NaCo8S8 (Fm-3m) by DFT (r2SCAN) => volume 18.1 Å³ per atom
Cs2Fe2O3F2 (R32) by DFT (r2SCAN) => formation energy -2.17 eV per atom
P<sub>3</sub>N<sub>5</sub>H<sub>4</sub>Br<sub>6</sub> (P1, #1) by r2SCAN+D4 => volume 20.4 Å³ per atom
defect chalcopyrite In<sub>2</sub>ZnSe<sub>4</sub> by hybrid DFT (HSE06) => calculated band gap 1.95 eV [measured: band gap 1.82 eV (defect chalcopyrite, 298 K)]
tetragonal LaOF (P4/nmm, #129) by DFT (r2SCAN) => volume 16.1 Å³ per atom [measured: volume 16.32 Å³/atom (diffraction)]
MnPdCl6 (R-3) by r2SCAN+U+rVV10 => calculated band gap 0.93 eV
KRuO3 (R-3) by DFT (r2SCAN) => density 4.29 g/cm³, energy above competing phases 13 meV/atom, cohesive energy 4.53 eV/atom
Ca<sub>2</sub>Ba (P-3m1, #164) by r2SCAN+rVV10 => density 2.48 g/cm³, energy above competing phases 48 meV/atom, cohesive energy 2.17 eV/atom, states at Fermi level 1.18 per eV per atom
Cd<sub>3</sub>PI<sub>3</sub> (Cmc2<sub>1</sub>, #36) by DFT (PBE) => density 4.66 g/cm³, energy above competing phases -18 meV/atom, cohesive energy 1.83 eV/atom
TlNaTe<sub>2</sub> (I4/m, #87) by r2SCAN+rVV10 => volume 31.0 Å³ per atom
CaFeO3 (Pnma) by DFT (r2SCAN) => bulk modulus 178 GPa
PdPb2 (I4/mcm) by DFT (PBEsol) => net magnetic moment 0.00 μB per atom
CoZnSe<sub>2</sub> (R3m, #160) by DFT (r2SCAN) => net magnetic moment 0.00 μB per atom
MnMgBrCl<sub>3</sub> (Cc, #9) by r2SCAN+U+rVV10 => net magnetic moment 0.00 μB per atom
Ag2TcCl6 (R-3) by hybrid DFT (HSE06) => calculated least direct gap 2.69 eV
FeS (I-4m2, #119) by DFT (r2SCAN) => density 3.87 g/cm³, cohesive energy 4.31 eV/atom [measured: FeS (NiAs type, P63/mmc): cohesive energy 4.14 eV per atom; FeS (α, P-62c): density 4.74 g/cm³]
TiP<sub>2</sub> (Pnma, #62) by DFT (r2SCAN) => bulk modulus 137 GPa
FeLiF<sub>4</sub> (P2/c, #13) by DFT (r2SCAN) => largest atomic moment 3.94 μB, magnetisation 0.00 T, lead of parallel spins over the best other order -19 meV per magnetic atom
InTh<sub>3</sub>N (Pm-3m, #221) by PBEsol, fully quasi-harmonic => mean linear thermal expansion at 300 K in the full quasi-harmonic approximation by PBEsol 8.8 10⁻⁶/K
Co<sub>2</sub>Mn (I4/mmm, #139) by DFT (r2SCAN) => largest atomic moment 3.37 μB, magnetisation 2.32 T, size of the spin polarisation at Fermi level 37 %, lead of parallel spins over the best other order 71 meV per magnetic atom
manganite (MnO<sub>2</sub>H) by r2SCAN+U => density 4.28 g/cm³ [measured: density 4.4 g/cm³ (manganite, specific gravity of mineral)]
WB<sub>2</sub>PS<sub>3</sub> (P-3m1, #164) by r2SCAN+rVV10 => formation energy -0.53 eV per atom
Pt<sub>3</sub>MnTl<sub>2</sub>S<sub>6</sub> (P-3m1, #164) by DFT (r2SCAN) => largest atomic moment 3.19 μB, magnetisation 0.00 T, lead of parallel spins over the best other order -4 meV per magnetic atom
KNi5 (P6/mmm) by DFT (r2SCAN) => volume 14.2 Å³ per atom